Calculated properties

GeSiCSn (P3m1, trigonal) (at p = 3 GPa) was studied in rev-vdW-DF2, where its lattice constant a equals 3.313 Å, its c-axis lattice parameter equals 14.92 Å, its crystallographic density D_x equals 5.420 g/cm^3, its mean NN distance equals 2.161 Å, its d_min(C–first shell) equals 1.888 Å and its first-shell C bond distance (max.) equals 2.090 Å. Within PBE0@PBE, YNbO4 (P21/c, monoclinic) ((001) biaxial strain, ε = +2.4%) is found to have a calculated smallest direct gap of 4.846 eV. Experiment gives unstrained YNbO4 (C2/c) an optical gap of 4.4 eV (luminescence excitation spectrum). Ga5P4As (R3m) was studied in PBEsol (remark: without LO-TO splitting), where its highest optical phonon frequency at Γ equals 379 1/cm. ZrNbBSi (R3m, rhombohedral) was studied in PBE, where its calculated band gap equals 0.00 eV. Within r²SCAN, MgNiFe4O8 (R3m, rhombohedral) (-2.4% biaxial strain in (0001), no Poisson relaxation) (remark: not the ground state) is found to have a mean NN distance of 1.922 Å, a d_min(O–first shell) of 1.881 Å and a first-shell O bond distance (max.) of 2.044 Å. Within PBE0@PBE, LuGaO3 (P63/mmc, hexagonal) (uniaxial strain ε = -1.2% along [1-100]) is found to have a calculated band gap of 5.24 eV. Within LDA, Ti8Al2C3N3 (P-3m1, trigonal) (constrained to the Hf8Al2C3N3 lattice) (remark: doubtful: the average over energy may be far from the value at the Fermi level itself, and can even change the other way) is found to have a DOS within ~0.4 eV of E_F of 0.494 states/eV per atom. CaMg2Bi2 (P-3m1) (-0.5% biaxial strain in the (0001) plane) was studied in PBE, where its hole conductivity effective mass (directional harmonic mean) equals 0.111 mₑ. Measurements on unstrained CaMg2Bi2 (P-3m1) find a hole mass of 0.46 m_e (single crystal, density-of-states mass from room-temperature Seebeck and Hall data).